First-principles data

| formula | space group | system | functional | remark | result | lab value |
|---|---|---|---|---|---|---|
| hexagonal Hf3Sc3CoSb2 (hafnium scandium cobalt antimonide) | P-62m | - | LDA | - | formation energy -0.62 eV per atom | - |
| monoclinic Fe2Pt3Ni2 intermetallic | Cm | -1% isotropic strain within the (010) plane | PBEsol+DMFT | - | largest lasting moment of a d shell in the paramagnet 2.599 μB; largest instantaneous moment of a d shell 2.811 μB | - |
| C5H5Br5 | P21/c | - | r2SCAN+D3(BJ) | - | lowest optical phonon at the zone centre (negative if imaginary) 23.28 cm⁻¹ | - |
| tetragonal Pd6NiBi intermetallic | P4/mmm | +1% uniaxial strain parallel to [001] | HSE06 | - | computed band gap 0.00 eV | - |
| tetragonal LaNiBi2 intermetallic | P4/nmm | - | optB88-vdW | doubtful: it includes the strain energy of another functional's geometry | formation energy -0.51 eV per atom | - |
| CoAu5 | Cmmm | on the lattice of CoPt5 | WC | - | density of states within about 0.2 eV of the Fermi level 0.914 states/eV per atom; spin polarisation near the Fermi level -69.14 %; largest spin moment on one atom 1.542 μB | - |
| Ta3Nb2CN4 | P3m1 | - | PET-OMat-S (machine-learned potential) | - | bulk modulus 321 GPa | - |
| triclinic AlGaMgS3Se | P1 | - | r2SCAN0 | - | computed band gap 4.82 eV | - |
| β-uranium disilicide | - | +3% biaxial strain parallel to (10-10), zero out-of-plane strain | MS-B86bl | - | net magnetic moment 0.66 μB per atom | - |
| half-Heusler NbIrGe | F-43m | - | PBEsol | - | Poisson's ratio (Hill average) 0.330; longitudinal speed of sound in a polycrystal 5.283 km/s; transverse speed of sound in a polycrystal 2.662 km/s; elastic Debye temperature 341.7 K | - |
| tetragonal Pd2Ir2SbAs | P4mm | - | r2SCAN | - | density 12.94 g/cm³; mean distance to the nearest neighbour 2.476 Å; lattice constant a 3.999 Å; lattice constant c 6.370 Å; mean distance from the Ir site to its 12 nearest neighbours 2.811 Å | - |
| tetragonal ordered Mg0.25Zn0.75Se | P-4m2 | - | PET-OMat-S (machine-learned potential) | - | lowest optical phonon at the zone centre (negative if imaginary) 54.27 cm⁻¹ | - |
| CsCl-type IrGa | Pm-3m | - | HSE06 | doubtful: it includes the strain energy of another functional's geometry | formation energy -0.59 eV per atom | formation enthalpy = -86.6 kJ/mol (give or take 0.019, by direct synthesis calorimetry) |
| rhombohedral ordered Ga0.25Al0.75As | R3m | -1% isotropic strain within the (0001) plane | HSEsol | - | computed band gap 1.90 eV | unstrained Ga0.25Al0.75As (alloy, F-43m): band gap = 2.0 eV (300 K, indirect, Schottky barrier photoresponse) |
| monoclinic Ag2AsPO6 | C2/m | - | PBEsol | - | volume 12.1 Å³ per atom | - |
| monoclinic Ag2AlInO4 (silver aluminum indium oxide) | P2/m | - | HSE06 | - | computed band gap 2.13 eV | - |